formula; symmetry; case; functional; volume per atom [Å3/atom]; experiment
AgInTe2; I-42m, no. 121; -; r2SCAN; 35.1; AgInTe2 (I-42d): volume = 33.02 Å³/atom (diffraction)
AsCuS; P-3m1, no. 164; -; HISS; 19.3; AsCuS (Pnma): volume = 19.37 Å³/atom (diffraction)
CN2O2Y2; P6_3/mmc, no. 194; +0.75% uniaxial strain along [0001]; PBEsol; 13.7; -
Cd4PbSe5; Imm2, no. 44; -; LDA; 29.2; -
CdIn2GeSb2As2; Fmm2; -; B1WC; 29.1; -
La2AuCu; Pm; -; PBEsol; 25.4; -
NaInSnF6; P312; +1% biaxial strain in the (0001) plane; r2SCAN; 18.1; -
CaLa2Zn; P4/mmm; +0.8% biaxial strain in the (100) plane; r2SCAN; 34.3; -